First-principles data

orthorhombic Hf3ZrO8 in No. 38, neutral missing Hf atom (v_Hf) (site 2 of 2), 24-site supercell / PBE / mean outward displacement of first-shell atoms from the defect site 0.122 Å / maximum atomic displacement in the host lattice 0.195 Å
Si2GeN4 in P21/m, O substituting for N (site 2 of 4), 1 in 16 / PBEsol / substitutional energy 0.01 eV
cubic gold in No. 225, substitutional In (In_Au), doped with 6.25% indium / LDA (remark: doubtful: the k-mesh, or the interpolation on it, may be too coarse) / D(E) averaged from about 0.4 eV below to about 0.4 eV above E_F 0.304 states/eV per atom
CrTaO4 in Pmn21, (100) surface, 7.6 Å film / MACE-MPA-0 (machine-learned potential) / surface energy per unit area 1.37 J/m^2
Cs2ReCl6 in Fm-3m, W substituting for Re, 1 in 4 / HSE06 (remark: doubtful: the run may have ended in a false, metastable or unconverged electronic or spin state) / calculated maximum gap around the Fermi energy 1.609 eV / calculated occupied-unoccupied gap 1.609 eV / total spin moment per cell 7 μ_B / maximum site-projected spin moment 1.887 μ_B
alpha-beryllia, (10-10)-oriented surface, 4.7 Å slab / LDA (remark: doubtful: it includes the strain energy of another functional's geometry) / surface energy per unit area 1.45 J/m^2
trigonal Al2Cu in No. 164 / PET-OMat-S (machine-learned potential) / mean atomic volume 14.6 Å³ per atom; vs measured: Al2Cu (I4/mcm): volume 14.96 Å³/atom (diffraction)
TiMoN2 in P-3m1 / WC / D(E) averaged from about 0.4 eV below to about 0.4 eV above E_F 0.340 states/eV per atom